HSE06 run on MoSrBa₂O₆ (#14) finished: theoretical energy band gap = 3.6 eV
r2SCAN run on Pt₂Ge (#139) finished: average volume per atom = 17 Å³ per atom
r²SCAN+U run on NiCu₂O₄ (#15) finished: shear modulus G = 63 GPa, E = 166 GPa
r2SCAN run on HfTa3Si2 (Fmm2), (110) surface finished: specific surface energy = 2.5 J m⁻²
Boltzmann equation in the hybrid HSE06 run on Ho₂Te₃ (#70) finished: off-diagonal share of the lattice thermal conductivity at room temperature in an HSE06 BTE calculation = 7.15 %, HSE06 anisotropy ratio (max/min) of the lattice thermal conductivity at room temperature = 1.14, smallest principal value of the lattice thermal conductivity tensor at room temperature (HSE06) = 1.97 W/m-K, HSE06 average phonon linewidth-to-frequency ratio at room temperature = 1.2 %, average lattice thermal conductivity at room temperature from the Boltzmann transport equation (HSE06) = 2.09 W/m-K
HSE06 run on TlSbP₂Se₆ (#4) finished: theoretical Eg (direct) = 2.12 eV [measured: band gap = 1.68 eV (powder, diffuse reflectance)]
r2SCAN run on Y2Zr3Si4 (P41212), (112) surface finished: specific surface energy = 1.9 J m⁻²
r2SCAN run on IrHf₃ (#121) finished: average volume per atom = 20 Å³ per atom
r2SCAN run on CaNi2Zn3 (P6/mmm), (30-31) surface, no spin finished: specific surface energy = 1.3 J m⁻²
r2SCAN run on NbScB₃ (#63) finished: calculated density = 5.38 g/cc, energy relative to competing phases = 26 meV/atom, cohesive energy per atom = 6.67 eV per atom, density of states at the Fermi level = 0.29 per eV per atom
r2SCAN run on CaIr2Ge2 (I4/mmm), (001) surface finished: electron work function = 2.3 eV
phonons alone in PBEsol, with the spins held in order, at 300 K run on Co₃GdB₂ (#191) finished: phonon-limited electron mean free path at room temperature = 7.0 nm, phonon-limited electrical resistivity at room temperature = 16.35 micro-ohm cm
r2SCAN run on PtNi₂B (#63) finished: calculated density = 12.86 g/cc, energy relative to competing phases = 13 meV/atom, cohesive energy per atom = 5.54 eV per atom, density of states at the Fermi level = 0.48 per eV per atom
r²SCANh run on BaGa2SiSe6 (P1) finished: net magnetization = 0.0 μ_B/atom
r²SCAN+rVV10 run on Nb₆RbSe₈ (#147) finished: average volume per atom = 21 Å³ per atom
r2SCAN run on Pd₇Mo (#139) finished: theoretical energy band gap = 0.0 eV